trigonal TiVN (space group No. 156); PBEsol+DMFT; calculated E_g 0.00 eV
trigonal Sn4GeS4Se6 (space group No. 156); r²SCAN0; calculated E_g 1.55 eV
orthorhombic B4P3N (space group No. 44), under biaxial strain of +3% in the (010) plane; DD-RSH-CAM; calculated E_g 0.94 eV
hexagonal TbCu2Al3 (space group No. 191); GGA-PBEsol; calculated E_g 0.00 eV
Ruddlesden-Popper Ba2SnO4 (space group I4/mmm), +1.6% biaxial strain in the (001) plane, other dimensions held; HSE; calculated E_g 4.14 eV
stannite Cu2ZnGeS4, -1.5% biaxial strain parallel to (001), zero out-of-plane strain; HSE; calculated E_g 1.83 eV; vs lab value: unstrained Cu2ZnGeS4 (stannite, I-42m): band gap = 2.25 eV (300 K, direct)
HfTa3C4 (space group Pm-3m); HSE; calculated E_g 0.00 eV
tetragonal ScSbO4 (space group No. 88); r²SCAN+D3(BJ); calculated E_g 3.32 eV
HfPb2GeO8 (space group Imm2); DD-r²SCANH; calculated E_g 2.22 eV
Pd2Mg3 (space group P-3m1); HISS; calculated E_g 0.00 eV
rhombohedral ordered Mg0.5Zn0.5Se (space group No. 160), under biaxial strain of -1.2% in the (0001) plane; HSE; calculated E_g 2.79 eV
cubic Ti3Ag (space group No. 223), under biaxial strain of -3% in the (001) plane; HISS; calculated E_g 0.00 eV
triclinic AlPOTeSe2 (space group No. 1); HSE; calculated E_g 2.28 eV
triclinic I8BrCl3 (space group No. 1), under biaxial strain of -2.25% in the (100) plane; DD-r²SCANH; calculated E_g 2.60 eV
Sr2InSbO6 (space group C2/m); TASK; calculated E_g 3.30 eV; vs lab value: Sr2InSbO6 (P21/c): optical gap = 4.0 eV (roughly, leaving aside a weak absorption at lower energies, at room temperature, by diffuse reflectance, on a powder)
hexagonal SrGa5 (space group No. 191); HSE; calculated E_g 0.00 eV
monoclinic SbPSSe2 (space group No. 8); LDA (remark: doubtful: the gap is so narrow that the bands may be crossed or inverted); calculated E_g 0.02 eV
tellurantimony (Sb2Te3), uniaxially strained by +1.6% along [1-100]; r²SCAN+rVV10; calculated E_g 0.18 eV; vs lab value: unstrained Sb2Te3 (tetradymite, R-3m): band gap = 0.3 eV (298 K)
Si3Ge (space group Fm-3m); GGA-PBEsol; calculated E_g 0.00 eV
antiperovskite Mn4N (space group Pm-3m), at 3 GPa; r²SCAN; calculated E_g 0.00 eV
tetragonal YNi2Si2 (space group No. 139), under biaxial strain of -1% in the (110) plane; HSE; calculated E_g 0.00 eV
trigonal ScInAl2O6 (space group No. 164); HSE; calculated E_g 4.72 eV
monoclinic InGaSe2Te (space group No. 8); optB88-vdW; calculated E_g 0.00 eV
trigonal ordered In0.5Al0.5N (space group No. 156), at p = 2 GPa; HSE; calculated E_g 2.14 eV; vs lab value: In0.5Al0.5N (alloy, wurtzite, P63mc): optical gap = 2.56 eV (film, sputtered on sapphire, degenerate n-type 10^20-10^21 cm-3, Burstein-Moss shifted)
Si2GeSn (space group P3m1), at 1 GPa; OFR2; calculated E_g 0.00 eV
ferroelectric LiNbO3, uniaxially strained by -1.2% along [0001]; r²SCAN+D3(BJ)-ATM+SOC; calculated E_g 3.97 eV; vs lab value: unstrained LiNbO3 (trigonal, R3c): band gap = 4.0 eV
tetragonal Li2InAlSe4 (space group No. 82); DD-PBE0; calculated E_g 3.53 eV
AgCuSc2S4 (space group I-42m); SOGGA11; calculated E_g 1.36 eV
gamma-CsPbI3 (space group No. 62), uniaxially strained by -2.4% along [100]; r²SCAN0; calculated E_g 4.11 eV
tetragonal BaNi2P4; LDA; calculated E_g 0.00 eV
tetragonal ZnGa2SnN4 (space group No. 121); HSE; calculated E_g 1.93 eV
tetragonal Ag3In (space group No. 139); HSE; calculated E_g 0.00 eV